DFT results

| crystal | space group | system | functional | result | measured |
|---|---|---|---|---|---|
| orthorhombic SrO2 | Cmcm | La-on-Sr substitution, 1 in every 12 substituted | DFT (r2SCAN) | lattice constant a 5.284 Å; lattice constant b 8.122 Å; lattice constant c 4.874 Å; mean distance from the doped site to its 8 nearest neighbours 2.483 Å; change in volume per atom 0.332 % | - |
| rhombohedral Nb3MoS7Se | R3m | - | r2SCAN+rVV10 | lattice constant a 3.317 Å; lattice constant c 73.35 Å | - |
| Ba3Ag2 | R-3 | - | DFT (r2SCAN) | lattice constant a 10.54 Å; lattice constant c 19.39 Å | - |
| tetragonal K3PtH5 | P4/mbm | - | DFT (PBEsol) | lattice constant a 7.292 Å; lattice constant c 5.662 Å | - |
| rhombohedral LaSb5O12 | R-3m | - | DFT (PBEsol) | lattice constant a 7.307 Å; lattice constant c 16.48 Å | a = 7.271, c = 16.467 Å (single crystal, 295 K, single-crystal XRD) |
| rhombohedral AlB3As4 | R3m | - | DFT (r2SCAN) | lattice constant a 3.525 Å; lattice constant c 35.33 Å; density 4.707 g/cm³; mean distance to the nearest neighbour 2.111 Å; shortest distance between two atoms 2.072 Å | - |
| tetragonal WRu3Si2 | P4/mmm | Ge-on-Si substitution, Ge doping level: 25% | DFT (r2SCAN) | lattice constant a 2.882 Å; lattice constant c 9.597 Å; mean distance from the doped site to its 8 nearest neighbours 2.527 Å; change in volume per atom 1.572 % | - |
| trigonal LaCuIn | P31m | Mg-on-In substitution, 1 in every 9 substituted | DFT (r2SCAN) | lattice constant a 7.582 Å; lattice constant c 4.255 Å; mean distance from the doped site to its 12 nearest neighbours 3.201 Å; change in volume per atom 0.090 % | - |